DFT (PBE) run on Lu-Zr-Pt-Au compound LuZrPtAu3 (Cm), at 4 GPa finished: volume = 18.8 Å³/atom
TPSS run on InMnO3 (indium manganese oxide) (P63/mmc), -2.4% biaxial strain parallel to (0001), zero out-of-plane strain (remark: not the ground state) finished: density of states within about 0.2 eV of the Fermi level = 0.138 states/eV per atom, spin polarisation near the Fermi level = -27.87 %, largest spin moment on one atom = 3.338 μB; vs observed: unstrained InMnO3 (hexagonal manganite, P63cm): ordered moment = 3.25 μB (for Mn, 1.5 K, neutron powder diffraction)
DFT (PBE) run on Y-Ni-Al compound YNiAl3 (Pnma) finished: net magnetic moment = 0.00 μB/atom
DFT (PBE) run on Al8C3N4 (R-3m), at 10 GPa finished: density of states within about 0.4 eV of the Fermi level = 0.095 states/eV per atom
SCAN run on TaP (P-6m2) finished: volume = 15.6 Å³/atom
DFT (r2SCAN) run on Mn3RhN (Pm-3m), at 12 GPa finished: volume = 10.0 Å³/atom
GFN1-xTB (tight binding) run on TaWMo2Se8 (tantalum tungsten molybdenum selenide) (Pmm2), +1% equibiaxial strain in (010) finished: volume = 19.4 Å³/atom
PET-MAD-S 1.6 (machine-learned potential) run on Ru2PS2Br (P21) finished: shear modulus (Hill average) = 101.0 GPa, Young's modulus (Hill average) = 246.3 GPa
DFT (r2SCAN) run on InSe, sheet, +3% biaxial strain in its plane finished: electron affinity = 3.74 eV
PBE+D3(BJ) run on MgGeN2 (P3m1) (remark: without LO-TO splitting) finished: highest zone-center phonon frequency = 809 cm-1
GFN1-xTB (tight binding) run on ZrTi5N6 (zirconium titanium nitride) (C2/m) finished: bulk modulus = 231 GPa
DFT (PBE) run on Al2InN3 (aluminum indium nitride) (Cmc21) finished: longest distance from N to its first shell of neighbours = 1.917 Å